First-principles data

When monoclinic GaAl<sub>2</sub>P<sub>3</sub> in P2<sub>1</sub> is calculated with HSE06 hybrid DFT, the theoretical widest gap near the Fermi level is 2.477 eV and the theoretical gap between filled and empty levels is 2.477 eV. When tetragonal In<sub>2</sub>Ga<sub>2</sub>BAs<sub>5</sub> in I-4m2 is calculated with SCAN0, the theoretical widest gap near the Fermi level is 1.410 eV and the theoretical gap between filled and empty levels is 1.410 eV. When Pt on the Sc site in delafossite ScCuO<sub>2</sub> in R-3m (1/7 substitution) is calculated with revPBE0 (remark: doubtful), the theoretical widest gap near the Fermi level is 2.023 eV and the theoretical gap between filled and empty levels is 2.023 eV. Experimentally, undoped ScCuO2 (3-layer polytype, R-3m) has an optical gap of 3.88 eV (powder, UV-vis absorption spectra). When a neutral Mg interstitial in RbMgIrCl6 in P312 (27-atom cell) is calculated with HSE06 hybrid DFT, the theoretical widest gap near the Fermi level is 2.678 eV and the theoretical gap between filled and empty levels is 2.678 eV. We ran PBEsol0 on Ag substituting for In (site 1 of 2) in bixbyite In2O3 in Ia-3 (1 in 16) and found that its theoretical widest gap near the Fermi level is 2.896 eV, its theoretical gap between filled and empty levels is 2.896 eV, its net spin moment of the cell is 2 μB and its largest spin moment on one atom is 0.840 μB. Experimentally, undoped In2O3 (Ia-3) has a band gap of 2.7 eV (300 K, indirect). We ran DD-PBE0 on the neutral B self-interstitial in hexagonal Mg<sub>3</sub>BN<sub>3</sub> in P6<sub>3</sub>/m (28 atoms per supercell) and found that its theoretical widest gap near the Fermi level is 1.294 eV, its theoretical gap between filled and empty levels is 1.294 eV, its net spin moment of the cell is 1 μB and its largest spin moment on one atom is 0.284 μB. We ran HSE06 hybrid DFT on Sn on the Y site in β-Y<sub>2</sub>Si<sub>2</sub>O<sub>7</sub> (1/6 substitution) and found that its theoretical widest gap near the Fermi level is 2.958 eV, its theoretical gap between filled and empty levels is 1.333 eV, its net spin moment of the cell is 1 μB and its largest spin moment on one atom is 0.259 μB. When S on the O site in tetragonal ReOCl<sub>4</sub> in I4 (1/5 substitution) is calculated with HSE06 hybrid DFT, the theoretical widest gap near the Fermi level is 1.512 eV, the theoretical gap between filled and empty levels is 1.512 eV, the net spin moment of the cell is 5 μB and the largest spin moment on one atom is 0.647 μB. When neutral Ga on the Zn site in tetragonal LiZn<sub>2</sub>GaSe<sub>4</sub> in I-42m (40 atoms per supercell) is calculated with HSE06 hybrid DFT, the theoretical widest gap near the Fermi level is 2.386 eV and the theoretical gap between filled and empty levels is 0.000 eV. When monoclinic La<sub>4</sub>YLuO<sub>9</sub> in Cm is calculated with B3PW91, the theoretical widest gap near the Fermi level is 5.807 eV and the theoretical gap between filled and empty levels is 5.807 eV. When BaCdOPo in P63mc is calculated with HSE06 hybrid DFT, the theoretical widest gap near the Fermi level is 1.512 eV and the theoretical gap between filled and empty levels is 1.512 eV. We ran HSE06 hybrid DFT on Rb substituting for Cs in CsCeCuS3 in Cmcm (25% Rb) and found that its theoretical widest gap near the Fermi level is 1.903 eV and its theoretical gap between filled and empty levels is 1.903 eV. When tetragonal NaAgIn<sub>2</sub>Te<sub>4</sub> in I-42m is calculated with HISS, the theoretical widest gap near the Fermi level is 1.424 eV and the theoretical gap between filled and empty levels is 1.424 eV. When Ta on the vanadium site (site 1 of 2) in rhombohedral HfV<sub>2</sub>MoO<sub>6</sub> in R3 (1/8 substitution) is calculated with HSE06 hybrid DFT (remark: doubtful), the theoretical widest gap near the Fermi level is 0.805 eV, the theoretical gap between filled and empty levels is 0.805 eV, the net spin moment of the cell is 8 μB and the largest spin moment on one atom is 2.495 μB. When monoclinic InAt<sub>3</sub> in C2/m is calculated with HSE06+D3(BJ), the theoretical widest gap near the Fermi level is 1.534 eV and the theoretical gap between filled and empty levels is 1.534 eV. When orthorhombic YCuS<sub>2</sub> in Pnma is calculated with DD-PBE0, the theoretical widest gap near the Fermi level is 2.476 eV and the theoretical gap between filled and empty levels is 2.476 eV. When Ge substituting for S in InS in Pnnm (1 in 16) is calculated with DD-PBE0, the theoretical widest gap near the Fermi level is 1.845 eV and the theoretical gap between filled and empty levels is 1.845 eV. Experimentally, undoped InS (orthorhombic, Pnnm) has a band gap of 1.9 eV. We ran EV93 on a neutral I-site vacancy (site 1 of 2) in rhombohedral KNa<sub>2</sub>YI<sub>6</sub> in R3 (30 atoms per supercell) and found that its theoretical widest gap near the Fermi level is 3.152 eV and its theoretical gap between filled and empty levels is 0.075 eV. When Bi on the S site (next to 1 Sb) in a sheet of SbS<sub>2</sub> (1/20 substitution) is calculated with HSE06 hybrid DFT (remark: doubtful: the cells may differ in a second way, such as a distortion that only some of them made, so their differences needn't come from the stated change), the theoretical widest gap near the Fermi level is 1.205 eV and the theoretical gap between filled and empty levels is 0.611 eV. When Mo on the Sn site in α-SnS (1/16 substitution) is calculated with HSE06 hybrid DFT (remark: doubtful: the moment doesn't fit the electron count, so bands are partly filled on this k-mesh), the theoretical widest gap near the Fermi level is 1.052 eV, the theoretical gap between filled and empty levels is 0.000 eV, the net spin moment of the cell is 2.5 μB and the largest spin moment on one atom is 2.439 μB. As measured, undoped SnS (Pnma) has a band gap of 1.1 eV. When Hf2S3Se in P3m1 is calculated with GW (G₀W₀@PBEsol), the theoretical widest gap near the Fermi level is 1.437 eV and the theoretical gap between filled and empty levels is 1.437 eV. When Sb substituting for S (site 2 of 2) in 4H-ZnS in P63mc (1 in 16) is calculated with HSE06 hybrid DFT (remark: doubtful), the theoretical widest gap near the Fermi level is 1.761 eV, the net spin moment of the cell is 0.000 μB and the largest spin moment on one atom is 0.000 μB. Measurements on undoped ZnS (4H, P63mc) find a band gap of 3.85 eV. When neutral Cd on the Zn site (site 2 of 3) in triclinic CdZn<sub>3</sub>Te<sub>4</sub> in P1 (32 atoms per supercell) is calculated with DFT (PBEsol), the theoretical widest gap near the Fermi level is 0.995 eV and the theoretical gap between filled and empty levels is 0.995 eV. We ran r2SCAN meta-GGA on P on the C site (site 3 of 3) in orthorhombic Si<sub>6</sub>C<sub>5</sub>Ge in C222 (1/20 substitution) and found that its theoretical widest gap near the Fermi level is 0.294 eV and its theoretical gap between filled and empty levels is 0.000 eV. When trigonal In<sub>2</sub>Ga<sub>6</sub>Se<sub>7</sub>S in P3m1 is calculated with HISS, the theoretical widest gap near the Fermi level is 1.963 eV and the theoretical gap between filled and empty levels is 1.963 eV. We ran HSE06 hybrid DFT on orthorhombic Cs<sub>2</sub>PtSSe in Imm2 and found that its theoretical widest gap near the Fermi level is 2.198 eV and its theoretical gap between filled and empty levels is 2.198 eV. When a neutral Al vacancy (site 4 of 4) in Ga2Al4N3P3 in Cm (48-atom cell) is calculated with DD-RSH-CAM, the theoretical widest gap near the Fermi level is 1.183 eV and the theoretical gap between filled and empty levels is 0.000 eV. When a neutral H-site vacancy in trigonal BaMgBiH in P3m1 (32 atoms per supercell) is calculated with HSE06 hybrid DFT, the theoretical widest gap near the Fermi level is 0.906 eV, the theoretical gap between filled and empty levels is 0.693 eV, the net spin moment of the cell is 1 μB and the largest spin moment on one atom is 0.115 μB. We ran r2SCAN meta-GGA on As substituting for Se (site 4 of 4) in BaGe3Se4 in Pm (1 in 16) (remark: doubtful: the cells may differ in a second way, such as a distortion that only some of them made, so their differences needn't come from the stated change) and found that its theoretical widest gap near the Fermi level is 0.882 eV and its theoretical gap between filled and empty levels is 0.000 eV. When a neutral Ga-site vacancy (site 2 of 2) in rhombohedral Zn<sub>3</sub>Ga<sub>2</sub>Se<sub>6</sub> in R3 (44 atoms per supercell) is calculated with DSH, the theoretical widest gap near the Fermi level is 1.743 eV and the largest spin moment on one atom is 0.396 μB. We ran GW (G₀W₀@r²SCAN) on P substituting for N (next to 3 Sc and 3 Y) in YSc4InN6 in P-3m1 (1 in 18) and found that its theoretical widest gap near the Fermi level is 0.802 eV and its theoretical gap between filled and empty levels is 0.802 eV. When orthorhombic LiH<sub>2</sub>SeI in Pmma is calculated with CAM-B3LYP, the theoretical widest gap near the Fermi level is 6.956 eV and the theoretical gap between filled and empty levels is 6.956 eV.